Benchmark for C5H12ClNO2 (P21)

Volume: calculated: r2SCAN+rVV10 8.76 Å³/atom | lab: 9.50 Å³/atom (diffraction)